Computed values

## PbCdSSe [R3m, no. 160], biaxial ε_∥ = +1%, (11-20) plane
DFT (PBEsol) results
cell volume per atom: 24.1 Å³ per atom

## CoNi2Ge6 [I4/mmm]
DFT (PBE) results
cell volume per atom: 15.6 Å³ per atom

## CdZnS2 [P3m1], -1.5% biaxial strain in the (0001) plane
PET-OMat-S (machine-learned potential) results
cell volume per atom: 22.6 Å³ per atom

## Ba3SiSe [P3m1, no. 156]
DFT (PBE) results
remark: doubtful
cell volume per atom: 39.9 Å³ per atom

## rocksalt lead monosulfide, -1.5% [001] uniaxial strain
DFT-LDA results
cell volume per atom: 24.7 Å³ per atom
experiment: unstrained PbS (Fm-3m): volume 25.86 Å³/atom (120 K, diffraction)

## ordered ZnS0.5Se0.5 [P4/mmm, no. 123]
DFT (PBEsol) results
cell volume per atom: 17.3 Å³ per atom

## Ag3Bi2SbS6 [P-3m1]
DFT-LDA results
cell volume per atom: 20.5 Å³ per atom

## ordered Hg0.5Zn0.5S [P6_3mc, no. 186], +2.25% [1-100] uniaxial strain
r2SCAN meta-GGA results
cell volume per atom: 22.8 Å³ per atom

## ordered SnS0.5Se1.5 [P-3m1, no. 164]
r²SCAN+D3(BJ) results
cell volume per atom: 25.4 Å³ per atom

## alpha-Rh2As
optB86b-vdW results
cell volume per atom: 15.5 Å³ per atom

## ZrVSiGe [Pmm2], +1.2% biaxial strain in the (001) plane
DFT (PBEsol) results
cell volume per atom: 16.1 Å³ per atom

## WNb2CN2 [Immm, no. 71]
MACE-MPA-0 (machine-learned potential) results
cell volume per atom: 10.8 Å³ per atom

## BaTiO3 (barium metatitanate) [Amm2, no. 38], biaxial ε_∥ = -1.2%, (001) plane
PET-MAD-S 1.6 (machine-learned potential) results
cell volume per atom: 12.8 Å³ per atom
experiment: unstrained BaTiO3 (Amm2): volume 12.87 Å³/atom (diffraction)

## Ti3NbO8 (titanium niobium oxide) [P2/m, no. 10], biaxial ε_∥ = +3%, (100) plane
GFN1-xTB (tight binding) results
cell volume per atom: 9.8 Å³ per atom

## ZnS [P63mc], started as P63mc
DFT (PBEsol) results
cell volume per atom: 19.2 Å³ per atom
experiment: volume 19.78 Å³/atom (16-layer polytype, diffraction)

## AlGa5N6 (aluminum gallium nitride) [Cm, no. 8]
DFT (PBE) results
cell volume per atom: 11.6 Å³ per atom